DFT results

| Compound | Symmetry | System | Functional | Remark | Result | experiment |
|---|---|---|---|---|---|---|
| WVN₂ | #25 | - | LDA | - | electronic density of states near the Fermi level (within about 0.2 eV) 0.472 states/eV per atom; average Fermi velocity 3.867 10⁵ m/s | - |
| BN | F-43m | -2% biaxial strain in the (001) plane | PBE+D4 | - | lowest zone-centre optic mode frequency (negative when imaginary) 1076 cm-1; mean electronic dielectric constant ε∞ 4.574 | unstrained BN (zincblende, F-43m): electronic permittivity 4.5 |
| ordered InP₀.₄Sb₀.₆ | #119 | - | PBE | - | volume per atom 32.2 Å3/atom | - |
| L21 FeCo₂In | - | external pressure of 3 GPa | PBEsol | without LO-TO splitting | highest Γ-point phonon frequency 253 cm-1 | - |
| Sr₂PbTiO₆ | #38 | - | LDA | - | heat of formation -2.75 eV per atom | - |
| LiAg₃H₄F₈ | #166 | - | LDA | - | average electron effective mass 0.60 mₑ | - |
| AgLiS | #63 | - | LDA | - | heat of formation -0.67 eV per atom | - |
| ordered PtGe₀.₅Si₀.₅ | #26 | +2.25% shear, axes [001] and [100] | MACE-MPA-0 (machine-learned potential) | - | strain energy 1.163 meV atom⁻¹; shear stress 1.034 GPa | - |
| WN | #194 | - | PBE | - | B0 365 GPa | WN (P-6m2): bulk modulus 383 GPa |
| CdZn₂Te₃ | #156 | - | LDA | - | B0 51 GPa | - |
| ZrGeCSi | #156 | - | PBEsol | - | volume per atom 18.1 Å3/atom | - |
| PtNi₃Al₄ | #146 | -1% uniaxial deformation along [0001] | PBEsol | - | strain energy 0.785 meV atom⁻¹; uniaxial tensile stress (negative in compression) -1.955 GPa | - |